Calculated properties

BEEF-vdW gives YCuSi (#129) an atomic volume of 19 Å³ per atom. As measured, YCuSi (P63/mmc) has a volume of 18.49 Å³/atom (diffraction).

DFT-LDA gives SbPSSe2 (#8) an atomic volume of 23 Å³ per atom.